Computed values

We ran DFT (PBEsol) on Cu$_{6}$InSn (P$\bar{6}$m2) and found that its N(E) within ~0.2 eV of E$_{F}$ is 0.299 states/eV per atom, its modulus of rigidity (Hill average) is 44.61 GPa, its Young's modulus (Voigt–Reuss–Hill average) is 120.0 GPa, its elastic modulus C$_{11}$ is 168.4 GPa, its elastic modulus C$_{12}$ is 104.0 GPa and its elastic modulus C$_{13}$ is 99.64 GPa.
We ran DFT (PBEsol) on GeO$_{4}$Ti (I$\bar{4}$m2) (-2.4% biaxial strain in the (110) plane) and found that its volume is 10.8 Å³ per atom.
We ran PET-OMat-S (machine-learned potential) on Sc3CoNiZn (I4/mmm) and found that its bulk modulus is 93 GPa.
We ran hybrid DFT (HSE06) on As$_{3}$B$_{4}$Bi$_{3}$In$_{2}$ (P3m1) and found that its formation enthalpy is 0.41 eV/atom.
We ran HSE12s on Ge$_{2}$Si (Pnnm) (remark: without LO-TO splitting) and found that its highest phonon wavenumber at q = 0 (without LO–TO splitting) is 340 cm-1.
In experiments on AlSb (zincblende, F-43m), the formation enthalpy is -50.4 kJ/mol (298.15 K). When AlSb (P42/mnm) is calculated with PET-MAD-S 1.6 (machine-learned potential), the formation enthalpy is -0.19 eV/atom.
We ran DFT (PBEsol) on Ag$_{2}$BaSb$_{4}$ (Fddd) and found that its formation enthalpy is -0.16 eV/atom.
When AlGaS$_{2}$Se (Cm) is calculated with DFT (r2SCAN), the lowest zone-center optical phonon frequency (negative if imaginary) is 91.95 cm-1, the mean clamped-ion dielectric constant is 5.281 and the n$_{∞}$ (orientational average) is 2.298.
When cristobalite-type AsBO$_{4}$ (I$\bar{4}$) (-2.4% biaxial strain in the (110) plane) is calculated with GW (G0W0@r2SCAN), the theoretical direct gap E$_{g}$,dir is 8.393 eV.
When Ca2Sn2GeP (P4mm) is calculated with DFT (r2SCAN), the N(E) within ~0.2 eV of E$_{F}$ is 0.360 states/eV per atom, the unscreened plasma energy averaged over polarisation directions is 3.561 eV, the unscreened plasma energy in the basal plane is 4.048 eV, the c-axis Drude plasma frequency is 2.293 eV, the ρ × λ (directional average) is 25.35 10⁻¹⁶ Ω m² and the ab-plane ρ × λ is 19.83 10⁻¹⁶ Ω m².
We ran HSE06+BSE on Ba$_{2}$Br$_{2}$HgO$_{2}$ (C2/m) (-1.2% uniaxial strain along [001]) and found that its ground-state direct-exciton binding energy is 1.260 eV, its photon energy of the first optically allowed exciton resonance is 4.518 eV and its RI at 589 nm (incl. excitons) is 2.093.
As measured, GaN (P63mc) has a volume of 11.52 Å³/atom (diffraction). When GaN (P4$_{2}$/mnm) is calculated with MACE-MPA-0 (machine-learned potential), the volume is 12.1 Å³ per atom.
We ran DFT (PBEsol) on CoLa$_{2}$Sn (R3m) (-1.6% biaxial strain in the (11-20) plane) (remark: without LO-TO splitting) and found that its highest phonon wavenumber at q = 0 (without LO–TO splitting) is 197 cm-1.
We ran DFT (r2SCAN) on BaSr2O3 (P-3m1) and found that its elastic modulus C$_{33}$ is 153.8 GPa, its elastic modulus C$_{44}$ is 53.50 GPa, its Poisson's ratio from the Hill-averaged bulk and shear moduli is 0.256, its v$_{L}$ (polycrystal) is 5.347 km/s, its shear sound speed (polycrystalline) is 3.063 km/s and its θ$_{D}$ from elastic constants is 382.8 K.
When Ag$_{3}$BiCd$_{2}$O$_{6}$ (C2/m) (-3% biaxial strain in the (010) plane) is calculated with DFT-LDA, the N(E) within ~0.4 eV of E$_{F}$ is 0.225 states/eV per atom, the strain energy is 18.80 meV atom⁻¹ and the mean in-plane stress (negative in compression) is -6.628 GPa.
We ran DFT (r2SCAN) on B$_{2}$CoMo$_{2}$ (Immm) (+1% biaxial strain in the (001) plane) and found that its volume is 10.3 Å³ per atom.